* Bi3Sb5 (R3m): PET-OMat-S+D3(BJ) (machine-learned potential) formation energy from the elements 0.02 eV atom⁻¹
* SnSe, sheet, -2% biaxial strain in its plane: r2SCAN (remark: doubtful: it relaxed to a cell whose proportions differ from the given one's by over 8%) electron band mass 0.18 m₀
* defect chalcopyrite cadmium gallium telluride: PBEsol (remark: doubtful) electron band mass 0.11 m₀
* rhombohedral KNbS3 (R3m, #160): SevenNet-0 (machine-learned potential) formation energy from the elements -0.97 eV atom⁻¹
* BaGe2O5 (P-1): PBEsol V/N 12.4 Å3/atom
* rhombohedral In3GaSbAs3 (R3m, #160): LDA V/N 27.7 Å3/atom
* Ca2ZnO3 (Immm), +2.4% biaxial strain in the (001) plane: PBEsol strain energy per atom 11.23 meV per atom, mean in-plane stress σ∥ (positive = tensile) 5.880 GPa
* tetragonal SrMgO2 (P4/mmm, #123): AM05 V/N 14.0 Å3/atom
* W2Mo3N5 (P-6m2), +1.6% biaxial strain in the (0001) plane: WC (remark: doubtful) N(E) within ~0.2 eV of EF 0.589 states/eV per atom
* wurtzite indium mononitride (P6_3mc, #186), biaxially strained by +1.2% in the (0001) plane: PBE unit cell dimension a 3.626 Å, lattice parameter c 5.739 Å, calculated density 6.548 g/cm³, average nearest-neighbour interatomic distance 2.198 Å, shortest bond length from In to its first coordination sphere 2.198 Å, maximum first-shell bond length around indium 2.199 Å [experiment: unstrained InN (wurtzite, P63mc): a = 3.548 Å (298 K), density = 6810 kg/m³ (300 K)]
* triclinic divanadium pentoxide (P-1, #2), biaxially strained by +2% in the (100) plane: PBE+D3(BJ) V/N 13.2 Å3/atom [experiment: unstrained V2O5 (Pmmn): volume = 12.80 Å³/atom (292 K, diffraction)]
* Pt3Al (Pm-3m), -0.8% biaxial strain in the (001) plane: r2SCAN V/N 14.6 Å3/atom